ErCuSi (#194) by r2SCAN (remark: doubtful: the cells may be in different spin or electronic states, so their differences needn't come from the stated change) → density of states within about 0.4 eV of the Fermi level 1.449 states/eV per atom, spin polarisation near the Fermi level -76.78 %, largest spin moment on one atom 2.850 μB; vs measured: ordered moment 9.1 μB (for Er, neutron powder diffraction)
Au3In3BiSb2 (#156) by r²SCAN-L (remark: doubtful) → density of states within about 0.4 eV of the Fermi level 0.431 states/eV per atom
ZrMoSi (#62) by PBEsol → density of states within about 0.4 eV of the Fermi level 0.473 states/eV per atom
SrGa2Al (Pnma), Sn substituting for Al, 1 in 8 by PBEsol → density of states within about 0.4 eV of the Fermi level 0.307 states/eV per atom
La8Ag2Al (#12) by OFR2 → density of states within about 0.4 eV of the Fermi level 1.117 states/eV per atom
PdTe2 (P-3m1) by rev-vdW-DF2 → density of states within about 0.4 eV of the Fermi level 0.513 states/eV per atom
CuAuLi8 (#88) by HSEsol+SOC → density of states within about 0.4 eV of the Fermi level 0.313 states/eV per atom
La9In3C2 (#164), neutral indium vacancy (V(In)) (site 2 of 2), 28-atom cell by r2SCAN → density of states within about 0.4 eV of the Fermi level 0.857 states/eV per atom
W3SnS4Se4 (#6), sulfur-site phosphorus (P(S)) (site 1 of 4), 1 in 8 by r2SCAN → density of states within about 0.4 eV of the Fermi level 0.300 states/eV per atom
Ca2MnAlO5 (Ima2), Cl substituting for O (next to 2 Al), 1 in 20 by HISS → density of states within about 0.4 eV of the Fermi level 0.019 states/eV per atom, net spin moment of the cell 17 μB, largest spin moment on one atom 3.873 μB
Hf2TiSe3Te3 (#156), tellurium-site arsenic (As(Te)) (site 3 of 3), 1 in 12 by r²SCAN-L → density of states within about 0.4 eV of the Fermi level 0.221 states/eV per atom
PbTe3 (#129) by PBEsol → density of states within about 0.4 eV of the Fermi level 0.491 states/eV per atom
Co5CuAl6 (#65), cobalt-site manganese (Mn(Co)) (site 3 of 3), 5% Mn by PBEsol → density of states within about 0.4 eV of the Fermi level 0.568 states/eV per atom, spin polarisation near the Fermi level 2.60 %, largest spin moment on one atom 0.096 μB
Cu2SnTe3 (#8) by PBEsol → density of states within about 0.4 eV of the Fermi level 0.236 states/eV per atom
YRh2Pt (#12), neutral yttrium vacancy (V(Y)) (16-fold site), 36-atom cell by PBEsol → density of states within about 0.4 eV of the Fermi level 0.824 states/eV per atom
Ti17Sn (Pmmm), middle pair by HSEsol → density of states within about 0.4 eV of the Fermi level 0.634 states/eV per atom
Ir2RhAl3 (#123), neutral rhodium vacancy (V(Rh)), 24-atom cell by HSE06 → density of states within about 0.4 eV of the Fermi level 0.183 states/eV per atom
LaSnSe (#139), neutral selenium vacancy (V(Se)), 30-atom cell by HSE06 → density of states within about 0.4 eV of the Fermi level 0.357 states/eV per atom
L12 TiPd3 by WC (remark: doubtful: the average over energy may be far from the value at the Fermi level itself, and can even change the other way) → density of states within about 0.4 eV of the Fermi level 0.929 states/eV per atom
ZrCr2Al4 (I4/mmm), neutral Cr vacancy, 28-atom cell by r2SCAN (remark: doubtful: the cells may differ in a second way, such as a distortion that only some of them made, so their differences needn't come from the stated change) → density of states within about 0.4 eV of the Fermi level 0.454 states/eV per atom
VPt14Zn (#123), platinum-site nickel (Ni(Pt)) (site 1 of 5), 1 in 28 by PBEsol → density of states within about 0.4 eV of the Fermi level 1.121 states/eV per atom, spin polarisation near the Fermi level -3.74 %, net spin moment of the cell 0.517 μB, largest spin moment on one atom 0.377 μB
Ca3Pt4Si2 (#12), neutral platinum vacancy (V(Pt)) (3-fold site), 27-atom cell by LDA → density of states within about 0.4 eV of the Fermi level 0.492 states/eV per atom
W5MoN6 (#156) by HSE03 → density of states within about 0.4 eV of the Fermi level 0.584 states/eV per atom
Ti2NbRuAl4 (#47), niobium-site tungsten (W(Nb)), 1 in 4 by r²SCAN+SOC → density of states within about 0.4 eV of the Fermi level 0.604 states/eV per atom